Calculated properties

Crystal & Space group & System & Functional & Remark & Calculated minimum direct band gap [eV] & expt. \\
\hline
Zn$_3$P$_2$S$_8$ & P$\bar{4}$n2, #118 & - & BEEF-vdW & - & 2.48 & band gap 3.12 eV (optical) \\
Ba$_5$(BO$_3$)$_3$F & Pnma, #62 & on the r2SCAN structure & r2SCAN with spin-orbit coupling & - & 4.63 & optical gap 5.3 eV (orthorhombic, Sr5(BO3)3F type, single crystal, 300 K, optical absorption) \\
TlTaS3 & Pnma & on the r2SCAN structure & DFT-HSE06 & - & 1.12 & optical gap 0.78 eV (at an unstated temperature) \\
BaCu2GeS4 & P3121 & - & B3LYP & - & 2.52 & band gap 2.49 eV (UV-vis diffuse reflectance) \\
Cd$_4$As$_2$Br$_3$ & Pa$\bar{3}$, #205 & on the r2SCAN+rVV10 structure & LC-ωPBE & - & 6.42 & - \\
K3SmAs2S8 & C2/c & - & optB88-vdW & 4f levels left out & 1.61 & band gap 2.2 eV (UV/vis/NIR spectroscopy) \\
tetragonal thallium indium selenide & I4/mcm, #140 & on the r2SCAN+rVV10 structure & G0W0 from HSE06 & - & 1.64 & smallest direct gap 1.36 eV (TlSe type, single crystal, forbidden direct transition, extrapolated to zero pressure, optical absorption) \\
calomel (mercury monochloride) & - & on the r2SCAN+rVV10 structure & PBE0 & - & 4.60 & - \\